| Compound | Space group | System | Theory | Result | experiment |
|---|---|---|---|---|---|
| ZnO | P63mc, #186 | -0.5% biaxial strain parallel to (11-20) | DFT (r2SCAN) | computed min. direct gap 1.143 eV | unstrained ZnO (wurtzite, P63mc): band gap 3.4 eV (300 K) |
| Sc4N2O3 | C2/m | - | DD-RSH-CAM | computed min. direct gap 3.935 eV | - |
| Ca2SnF8 | C2/m, #12 | in the Sr2SnF8 lattice | RS-DDH | computed min. direct gap 10.01 eV | - |
| KPd2H | Fd-3m, #227 | - | rSCAN | computed min. direct gap 0.857 eV | - |
| BeMg2Zn2Te5 | R3m, #160 | - | hybrid DFT (HSE06) | computed min. direct gap 2.658 eV | - |
| HfZr4S3Se7 | P3m1, #156 | uniaxial strain ∥ [11-20]: +3% | HSE06+D3(BJ) | computed min. direct gap 1.462 eV | - |
| Ca2CdO3 | Immm | - | MN12-SX | computed min. direct gap 4.207 eV | - |
| calcium titanate-type MgAl2O4 | - | uniaxial strain ∥ [100]: +2.25% | HISS | computed min. direct gap 8.318 eV | - |
| MgCdZn2S4 | R3m | -3.6% uniaxial strain along [11-20] | MS1 | computed min. direct gap 2.079 eV | - |
| K2MgC2O6 | R-3m, #166 | - | evGW0@PBEsol | computed min. direct gap 7.700 eV | - |
| orthorhombic WSnO4 | - | +0.5% biaxial strain parallel to (001) | vdW-DF3-opt2 | computed min. direct gap 1.738 eV | unstrained WSnO4 (β, cubic, P213): band gap 2.6 eV |
| Ga3AsN2 | Cmc21, #36 | - | hybrid DFT (HSE06) | computed min. direct gap 2.324 eV | - |
| InGa4P5 | I-4 | - | optB88-vdW | computed min. direct gap 1.398 eV | - |
| pyrite-type GeN2 | - | - | r2SCAN-L | computed min. direct gap 2.998 eV | - |
| Föppl-structure LiO | - | (11-20)-plane biaxial strain: +2%, cell clamped out of plane | WC | computed min. direct gap 2.046 eV | unstrained LiO (P63/mmc): optical gap 3.0 eV (powder, 295 K, UV/Vis diffuse reflectance) |
| Ga2AlP3 | C222, #21 | in the Ga2AlAs3 lattice | evGW@r2SCAN | computed min. direct gap 2.395 eV | - |
| In2TiF6 | C2/m, #12 | +1.5% shear deformation between [001] and [010] | hybrid DFT (HSE06) | computed min. direct gap 2.429 eV | - |
| Fr4Na4Te3Se | I4mm, #107 | uniaxial strain ∥ [110]: +1% | HISS | computed min. direct gap 2.801 eV; E_strained − E_unstrained 0.275 meV per atom; σ_uniaxial (tensile > 0) 0.227 GPa | - |
| Mg6SO3Se2 | P1 | at 6 GPa | B3PW91 | computed min. direct gap 4.456 eV | - |
| AgAlTe2 | I-42d | at 4 GPa | hybrid DFT (HSE06) | computed min. direct gap 2.382 eV | AgAlTe2 (I-42d) at ambient pressure: band gap 2.27 eV (300 K, room-temperature measurement quoted from Tell et al.) |
| ZnMoO4 | P2/c | - | LAK | computed min. direct gap 2.666 eV | band gap 3.22 eV (wolframite) |
| AuIrS2 | R-3m, #166 | - | SCAN | computed min. direct gap 1.831 eV | - |
| Rb2TlI3 | Immm | - | GW (G₀W₀@HSE06) | computed min. direct gap 5.542 eV | - |
| KAlS2 | I-4m2, #119 | - | WC | computed min. direct gap 2.814 eV | - |
| Cs2HfBr5I | I4mm, #107 | uniaxial strain ∥ [110]: -1% | hybrid DFT (HSE06) | computed min. direct gap 3.826 eV | - |
| Na2In2TeSe3 | C2 | - | hybrid DFT (HSE06) | computed min. direct gap 2.295 eV | - |
| InGa2N3 | P3m1, #156 | in the InAl2N3 lattice | hybrid DFT (HSE06) | computed min. direct gap 1.877 eV | - |
| RbKCa2As2 | P4mm, #99 | - | TPSSh | computed min. direct gap 2.178 eV | - |
| In2CdF4 | I4/mmm, #139 | (001)-plane biaxial strain: +3.6%, cell clamped out of plane | PBEsol0 | computed min. direct gap 2.700 eV | - |
| PdSeO4 | C2/c, #15 | - | DSH | computed min. direct gap 5.534 eV | - |
| CaTl2SnSe4 | I-42m, #121 | - | hybrid DFT (HSE06) | computed min. direct gap 1.407 eV; harmonic average of the effective mass of holes over crystal directions 0.434 m₀ | - |
| HfSiC2 | Pmc21 | -2.4% biaxial strain in the (001) plane | DFT (r2SCAN) | computed min. direct gap 0.539 eV | - |